{"compound": "CaZrGeO5", "space_group": "P-1", "method": "r2SCAN, averaged at 300 K", "⟨mh*⟩ [m0]": 1.84}
{"compound": "Cu2GaSr", "space_group": "R-3m, no. 166", "system": "wavelength: 497, thickness: 10", "method": "r2SCAN, from the optical spectrum", "plasma frequency of the conduction electrons [eV]": 5.87}
{"compound": "Be2LaSi2", "space_group": "I4/mmm, no. 139", "method": "r2SCAN+rVV10", "magnetic moment per atom [Bohr magnetons per atom]": 0.0}
{"compound": "CrO4RbTl", "space_group": "Pnma, no. 62", "method": "r2SCAN+rVV10", "ΔEf [eV atom⁻¹]": -1.9}
{"compound": "PtV7", "space_group": "I4/mmm, no. 139", "method": "r²SCAN", "lowest Drude plasma frequency in any crystal direction [eV]": 3.94, "maximum directional plasma frequency ωp,max [eV]": 4.93, "root mean square Fermi velocity [10⁵ m/s]": 4.12, "ρλ [10⁻¹⁶ Ω m²]": 10.3, "ρ × λ (best axis) [10⁻¹⁶ Ω m²]": 9.0, "(ρλ)_max (worst axis) [10⁻¹⁶ Ω m²]": 14.3}
{"compound": "Mg2BeC", "space_group": "P63/mmc", "method": "r²SCAN", "calculated density [g/cm3]": 2.26, "energy above the convex hull of competing phases [meV per atom]": 185, "cohesive energy [eV atom⁻¹]": 3.63, "total DOS at the Fermi energy [per eV per atom]": 0.10}
{"compound": "Bi2BrISr2", "space_group": "P4/nmm, no. 129", "method": "rev-vdW-DF2", "calculated density [g/cm3]": 6.58, "energy above the convex hull of competing phases [meV per atom]": 5, "total DOS at the Fermi energy [per eV per atom]": 0.17}
{"compound": "AuInLi2", "space_group": "F-43m, no. 216", "method": "r²SCAN", "second-highest principal plasma energy divided by the highest": 1}
{"compound": "LiO3RbSi", "space_group": "Cc, no. 9", "method": "HSE", "computed energy band gap [eV]": 6.3}
{"compound": "Ba2NiRhN2", "space_group": "Pmmm", "method": "r²SCAN", "magnetic moment per atom [Bohr magnetons per atom]": 0.0}
{"compound": "Ba2P", "space_group": "R-3m, no. 166", "method": "r2SCAN+rVV10", "ΔEf [eV atom⁻¹]": -1.0}
{"compound": "monoclinic barium bismuthate", "space_group": "C2/m, no. 12", "method": "HSE", "computed energy band gap [eV]": 0.7}
{"compound": "BiNaSe2", "space_group": "R-3m, no. 166", "method": "r²SCAN", "calculated density [g/cm3]": 6.02, "energy above the convex hull of competing phases [meV per atom]": -74, "cohesive energy [eV atom⁻¹]": 2.96, "experimental value": "BiNaSe2 (NaCl type, disordered cations, Fm-3m): density 6.4 g/cm³ (powder, pycnometer)"}
{"compound": "lanthanum borate", "space_group": "R3m, no. 160", "method": "r²SCAN", "calculated density [g/cm3]": 5.37, "energy above the convex hull of competing phases [meV per atom]": 81, "cohesive energy [eV atom⁻¹]": 6.99, "experimental value": "LaBO3 (high-temperature monoclinic, P21/m): density 5.06 g/cm³ (directly measured density)"}
{"compound": "CdCu2Se4Si", "space_group": "Pmn2_1, no. 31", "method": "HSE", "computed minimum direct band gap [eV]": 1.57}
{"compound": "Sn2Th", "space_group": "Cmcm, no. 63", "method": "r²SCAN", "atomic volume [Å³/atom]": 29, "experimental value": "volume 27.79 Å³/atom (diffraction)"}
{"compound": "AgF6Na2Tl", "space_group": "R3, no. 146", "method": "r²SCAN", "ΔEf [eV atom⁻¹]": -2.2}
{"compound": "ThTeSeI2", "space_group": "C2/m", "method": "vdW-DF3-opt2", "calculated density [g/cm3]": 6.15, "energy above the convex hull of competing phases [meV per atom]": 78}
{"compound": "I4SnTl2", "space_group": "Pbam, no. 55", "method": "HSE", "computed minimum direct band gap [eV]": 2.78}
{"compound": "As2Au2K3Na", "space_group": "P2_1/m, no. 11", "method": "r2SCAN+rVV10", "lowest optical phonon frequency at Γ [cm⁻¹]": 32, "maximum phonon frequency ω_max at Γ (with NAC) [cm⁻¹]": 234}
{"compound": "K5Pd2As2", "space_group": "Cmcm", "method": "r²SCAN", "magnetic moment per atom [Bohr magnetons per atom]": 0.0}
{"compound": "Li4O9Sc2Si2", "space_group": "P1, no. 1", "method": "r²SCAN", "magnetic moment per atom [Bohr magnetons per atom]": 0.0}
{"compound": "InNaO6Se2", "space_group": "Pnma, no. 62", "method": "HSE06, on the structure from r2SCAN, of the electrons alone, at long wavelengths", "Δn (HSE06)": 0.094, "HSE06 refractive index": 1.756}
{"compound": "AuBrH3N", "space_group": "P2_1/m, no. 11", "method": "r2SCAN+D4", "calculated density [g/cm3]": 5.65, "energy above the convex hull of competing phases [meV per atom]": 80}